| Compound | Space group | Functional | Result | experiment |
|---|---|---|---|---|
| PdSn4 | Ccce | PET-MAD-S 1.6 (machine-learned potential) | atomic volume 24.2 Å^3/atom | volume 23.55 Å³/atom (diffraction) |
| HfMoZrWO8 | P2 | GGA-PBEsol | average DOS within approximately ±0.4 eV of the Fermi level 0.343 states/eV per atom; spin polarization near the Fermi level 36.17 %; largest single-site spin moment (m_max) 2.103 Bohr magnetons | - |